When NbSSe in #160 is calculated with PBE+D3(BJ), the mean atomic volume is 20 Å³/atom. When ordered In₀.₂₅Ga₀.₇₅Se₀.₆₂₅S₀.₃₇₅ in #156 (+1.6% uniaxial strain along [11-20]) is calculated with PBE+D3(BJ), the mean atomic volume is 25 Å³/atom. When ordered In₀.₅Al₀.₅N in #156 is calculated with PET-OMAD-S (machine-learned potential), the mean atomic volume is 13 Å³/atom. We ran DFT-LDA on MnFePtNi in P4mm (-1.5% biaxial strain in the (100) plane) and found that its mean atomic volume is 12 Å³/atom. When Ge₂Al₂O₅ in #164 is calculated with rev-vdW-DF2, the mean atomic volume is 11 Å³/atom. When stannite-type Cu₂HgSiTe₄ is calculated with MACE-MPA-0+D3(BJ) (machine-learned potential), the mean atomic volume is 28 Å³/atom. When Y₃TlP₄ in #221 is calculated with PET-MAD-S 1.6 (machine-learned potential), the mean atomic volume is 23 Å³/atom. We ran DFT (PBEsol) on Cd₂AsCl in #160 (-1.2% biaxial strain in the (0001) plane) and found that its mean atomic volume is 28 Å³/atom. When ZrAg in Pm-3m is calculated with EAM (force field), the mean atomic volume is 20 Å³/atom. When ZrAg (P4/nmm) is measured, the volume is 19.85 Å³/atom (diffraction). When RuSn2 in I4/mcm (at 10 GPa) is calculated with DFT (r2SCAN), the mean atomic volume is 18 Å³/atom. When RuSn2 (I4/mcm) at ambient pressure is measured, the volume is 19.37 Å³/atom (diffraction). When ordered Cd₀.₅Hg₀.₅S in #160 (+1% uniaxial strain along [11-20]) is calculated with WC, the mean atomic volume is 25 Å³/atom. We ran rev-vdW-DF2 on ordered Sn₀.₅Ge₀.₅Sb₄S₇ in #10 and found that its mean atomic volume is 24 Å³/atom. We ran DFT (PBE) on Fe₅NiO₈ in #166 (+1.5% biaxial strain in the (10-10) plane) (remark: not the ground state; doubtful: the run may have ended in a false, metastable or unconverged electronic or spin state) and found that its mean atomic volume is 10 Å³/atom. When V₃Al₉Sn in #194 is calculated with DFT (PBE), the mean atomic volume is 17 Å³/atom. When PbO in Pmn21 (+1.5% biaxial strain in the (010) plane) is calculated with rev-vdW-DF2, the mean atomic volume is 19 Å³/atom. In the lab, unstrained PbO (P4/nmm) shows a volume of 19.65 Å³/atom (30 K, diffraction). When Ge₇Se₆Te in #12 (at 3 GPa) is calculated with DFT (PBEsol), the mean atomic volume is 21 Å³/atom. We ran r2SCAN+D3(BJ) on HfPtSe₂Te₂ in #10 (at 2 GPa) and found that its mean atomic volume is 25 Å³/atom. When matlockite-type BaFBr in #129 is calculated with DFT (PBEsol), the mean atomic volume is 25 Å³/atom. Experiment gives it a volume of 25.20 Å³/atom (diffraction). When ordered W₀.₇₅Mo₀.₂₅ in #10 is calculated with DFT (PBE), the mean atomic volume is 16 Å³/atom. When Li3SrAlTe4 in P-43m (+2% biaxial strain in the (001) plane) is calculated with PET-OMat-S (machine-learned potential), the mean atomic volume is 33 Å³/atom. When Sr₂ZnBi₂ in #72 (-1.2% uniaxial strain along [001]) is calculated with DFT (PBE), the mean atomic volume is 34 Å³/atom. When ordered Hf₀.₂₅Ti₀.₇₅Si in #31 (-1.5% biaxial strain in the (001) plane) is calculated with PET-MAD-S 1.6 (machine-learned potential), the mean atomic volume is 15 Å³/atom. We ran rigid-ion Morse (force field) on NdCrO₃ in #221 (remark: not the ground state) and found that its mean atomic volume is 12 Å³/atom. Experimentally, it has a volume of 11.77 Å³/atom (diffraction). We ran r2SCAN+rVV10 on beta-TiPt and found that its mean atomic volume is 16 Å³/atom. Experimentally, TiPt (Pm-3m) has a volume of 16.26 Å³/atom (diffraction). When Mo₂SbS₂ in #11 (-3% uniaxial strain along [001]) is calculated with DFT (PBE), the mean atomic volume is 19 Å³/atom. Experimentally, unstrained Mo2SbS2 (P21/m) has a volume of 18.68 Å³/atom (diffraction). When ordered CuCd₀.₅Zn₀.₅O₂ in #6 is calculated with MACE-MPA-0 (machine-learned potential), the mean atomic volume is 13 Å³/atom. When pyrite-type NiS2 in Pa-3 is calculated with PET-MAD-S 1.6 (machine-learned potential), the mean atomic volume is 15 Å³/atom. In the lab, it shows a volume of 15.24 Å³/atom (135 K, diffraction). We ran MACE-MPA-0 (machine-learned potential) on In₆WO₁₂ in #148 (+1.5% biaxial strain in the (0001) plane) and found that its mean atomic volume is 13 Å³/atom. Experiment gives unstrained In6WO12 (R-3) a volume of 12.19 Å³/atom (diffraction). We ran r2SCAN+D3(BJ) on TiSnTaS₆ in #156 (+1% biaxial strain in the (0001) plane) and found that its mean atomic volume is 21 Å³/atom. We ran DFT (PBE) on TaGeSi in #107 (+1% uniaxial strain along [110]) and found that its mean atomic volume is 16 Å³/atom. When NbSiC2 in P63mc is calculated with SevenNet-0 (machine-learned potential), the mean atomic volume is 12 Å³/atom. We ran DFT (PBEsol) on ordered Rb₀.₅Na₀.₅LiO in #31 (-1.2% uniaxial strain along [001]) and found that its mean atomic volume is 16 Å³/atom.